HISS run on intermetallic MgHfFe4 [F-43m, No. 216] finished: calculated E_g = 0.00 eV
GFN1-xTB (tight binding) run on GeBi2Te4 [R-3m, No. 166], +1.5% axial strain in the [1-100] direction finished: cell volume per atom = 28.2 Å³/atom [measured: unstrained GeBi2Te4 (R-3m): volume 29.61 Å³/atom (diffraction)]
DFT-PBEsol run on α-germanium monotelluride [R3m, No. 160], 2 GPa finished: cell volume per atom = 25.2 Å³/atom [measured: GeTe (Fm-3m) at ambient pressure: volume 26.81 Å³/atom (diffraction)]
PET-OMat-S (machine-learned potential) run on ZrHfNbN3 (zirconium hafnium niobium nitride) [P3m1, No. 156], under biaxial strain of -0.75% in the (0001) plane finished: wavenumber of the lowest-lying optical phonon at the Brillouin zone centre (negative if imaginary) = 112.9 cm⁻¹
DFT (r2SCAN) run on ordered CdSe0.75Te0.25 [R-3m, No. 166] finished: E_form = -0.58 eV atom⁻¹
PET-OMAD-S (machine-learned potential) run on In3P2As [Pmn2_1, No. 31] finished: bulk elastic modulus = 61 GPa
DFT-PBEsol run on VZnGa2 [P4/mmm] finished: total magnetic moment per atom = 0.13 μ_B/atom
AM05 run on ordered Mg0.5Cd0.5Se [I-42d, No. 122] finished: E_form = -0.88 eV atom⁻¹
TM run on Hf3C2 (hafnium carbide) [R-3m, No. 166] finished: E_form = -0.90 eV atom⁻¹
r2SCAN+D3(BJ)-ATM run on ScAgF4 (scandium silver fluoride) [P4/mmm, No. 123] finished: total (electronic + ionic) dielectric constant = 12.3
DFT (r2SCAN) run on ordered BaZr0.5Ti0.5O3 [Fm-3m, No. 225] (remark: doubtful: two programs disagree under PBEsol) finished: total (electronic + ionic) dielectric constant = 125.9
MS-PBEl run on Fr2KBiH2F4 [I4/mmm] finished: cell volume per atom = 24.1 Å³/atom
DFT (r2SCAN) run on intermetallic RhCu2Al4 [R-3m, No. 166] finished: phonon contribution to the basal-plane electrical resistivity at 300 K = 13.43 μΩ·cm, c-axis ρ_e-ph at 300 K = 18.19 μΩ·cm, electron-phonon coupling parameter = 0.526, electron mean free path λ (300 K) = 8.516 nm
DFT-PBEsol run on intermetallic Mg2CuSn [P4/mmm, No. 123], lattice parameters set to Mg2AuSn values finished: electrical resistivity at 300 K = 10.1 μΩ·cm
RPA@r2SCAN run on intermetallic Mo2Al [I4/mmm, No. 139] finished: E_form = -0.14 eV atom⁻¹
DFT (r2SCAN) run on intermetallic V3Mo5 [Im-3m, No. 229] finished: electronic density of states near the Fermi level (within about 0.2 eV) = 0.522 states/eV per atom, G_Hill = 89.25 GPa, Young's modulus (Voigt–Reuss–Hill average) = 239.1 GPa, elastic tensor component C11 = 436.4 GPa, elastic tensor component C12 = 153.9 GPa, elastic tensor component C44 = 65.07 GPa
DFT-PBEsol run on Li2SrTe2 (lithium strontium telluride) [P-3m1, No. 164] finished: mean long-wavelength refractive index = 2.381, optical anisotropy Δn (n_e − n_o) = -0.001
DFT (r2SCAN) run on intermetallic Rh4Sn3Pb5 [P-43m, No. 215], -1.2% axial strain in the [110] direction finished: wavenumber of the lowest-lying optical phonon at the Brillouin zone centre (negative if imaginary) = 45.55 cm⁻¹
DFT (r2SCAN) run on Ta2NbCN2 [Cm, No. 8] finished: electrical resistivity at 300 K = 25.8 μΩ·cm
DFT (LDA) run on SnGe3S2Se2 [R3m], at 1.5 GPa finished: cell volume per atom = 20.7 Å³/atom
hybrid DFT (HSE06) run on PdAl2 [Fm-3m], +4.5% shear strain between [110] and [001] finished: wavenumber of the lowest-lying optical phonon at the Brillouin zone centre (negative if imaginary) = 227.7 cm⁻¹
PET-MAD-S 1.6+D3(BJ) (machine-learned potential) run on Ba2Ag2SeTeCl2 [P4mm, No. 99] finished: wavenumber of the lowest-lying optical phonon at the Brillouin zone centre (negative if imaginary) = 33.40 cm⁻¹
evGW0@r2SCAN run on ZnSnO2 (zinc tin oxide) [I4mm, No. 107] finished: calculated E_g = 2.49 eV
PET-OMat-S+D3(BJ) (machine-learned potential) run on BeCd4Se5 (beryllium cadmium selenide) [I-4, No. 82] finished: cell volume per atom = 25.7 Å³/atom
PBEsol on HSE06 bands+SOC run on zirconium germanate [Cmmm, No. 65], -2.25% axial strain in the [100] direction finished: mean mobility of electrons over crystal directions at 300 K = 175.9 cm²/(V s), μ_e along the stress axis at 300 K = 175.2 cm²/(V s), average electron mobility perpendicular to the stress at 300 K = 176.3 cm²/(V s)
rev-vdW-DF2 run on HfTiInN (hafnium titanium indium nitride) [P-3m1, No. 164] finished: electronic density of states near the Fermi level (within about 0.2 eV) = 0.424 states/eV per atom
DFT (r2SCAN) run on intermetallic TiRh4 [I4/m, No. 87] finished: calculated E_g = 0.00 eV
PET-OMAD-S (machine-learned potential) run on Zn3TaVO8 (zinc tantalum vanadium oxide) [Cmc2_1, No. 36] finished: polycrystalline shear wave velocity = 2.670 km s⁻¹, Debye temperature Θ_D from the average sound velocity = 393.5 K
DFT (LDA) run on Mg6TiO8 (magnesium titanium oxide) [Fm-3m, No. 225], +0.75% axial strain in the [001] direction finished: wavenumber of the lowest-lying optical phonon at the Brillouin zone centre (negative if imaginary) = 194.0 cm⁻¹
PET-OMAD-S (machine-learned potential) run on ordered Sr0.8Ba0.2S [I4/mmm, No. 139] finished: wavenumber of the lowest-lying optical phonon at the Brillouin zone centre (negative if imaginary) = 44.52 cm⁻¹
HSE12 run on CaZrSb2 (calcium zirconium antimonide) [R3m, No. 160] finished: calculated E_g = 0.00 eV
SG4 run on intermetallic Zn5Cu4 [I4/mmm, No. 139], lattice parameters set to Au5Cu4 values finished: electronic density of states near the Fermi level (within about 0.2 eV) = 0.253 states/eV per atom